First-principles data

r²SCAN+SOC run on mercury zinc sulfide (HgZnS2) (Cm), (010) surface plane, 9.8 Å thick film (remark: doubtful: it includes the strain energy of another functional's geometry) finished: surface energy σ = 0.36 J/m^2
rev-vdW-DF2 run on HfTi4Se8Te2 (P-3m1), neutral Ti self-interstitial (Ti_i), 45-atom host supercell finished: average DOS within approximately ±0.4 eV of the Fermi level = 0.501 states/eV per atom
DFT-PBEsol run on RhSbSe4, As substituting for Se (next to 1 Rh and 2 Sb) in a sheet, 1 in 24 (remark: doubtful) finished: total magnetic moment per cell = 0.499 μB, highest spin magnetic moment among all atomic sites = 0.054 μB
DFT-PBEsol run on barium nickel germanide (BaNiGe2) (P21/m) finished: V/N = 21.0 Å³/atom
DFT-r2SCAN run on intermetallic FeCo2 (001) (C2/m), 4.0 Å thick film finished: average DOS within approximately ±0.2 eV of the Fermi level = 0.781 states/eV per atom, DOS spin polarization near EF = -61.12 %, highest spin magnetic moment among all atomic sites = 3.018 μB
vdW-DF run on SnPtS2Te2 (P3m1), Cl substitutional on S (Cl_S) (site 1 of 2), site fraction 1/8 (remark: doubtful: it includes the strain energy of another functional's geometry) finished: energy of substitution = -0.85 eV
SCAN+rVV10 run on stannite Cu2CoSnSe4, Zn substitutional on Cu (Zn_Cu), site fraction 1/8 (remark: doubtful) finished: total magnetic moment per cell = 0.018 μB, highest spin magnetic moment among all atomic sites = 2.274 μB
SCAN+rVV10 run on lead oxide (Pb3O4) (Pbam), Al substitutional on Pb (Al_Pb) (site 1 of 2), site fraction 1/12 finished: computed largest energy gap near the Fermi level = 0.880 eV, computed E_gap (HOMO-LUMO) = 0.000 eV [observed: undoped Pb3O4 (red lead, P42/mbc): band gap 2.25 eV]
PET-MAD-S 1.6 (machine-learned potential) run on InGa5N5Sb (P3m1), C substituting for N (site 3 of 5), 1 in 15 finished: energy of substitution = 2.52 eV
r²SCAN+rVV10 run on potassium manganese telluride (K6MnTe4) (P63mc), neutral Mn-on-Te antisite defect (Mn_Te) (7-fold site), vs. pure elements, 44 atoms/cell (remark: doubtful: it includes the strain energy of another functional's geometry) finished: ΔEf = 6.18 eV
DFT-PBEsol run on BaSiF6 (Fm-3m) finished: V/N = 19.4 Å³/atom [observed: BaSiF6 (R-3m): volume 13.08 Å³/atom (diffraction)]
DFT-PBEsol run on Zr3C2O (010) (C2/m), 4.9 Å thick film finished: surface energy σ = 2.55 J/m^2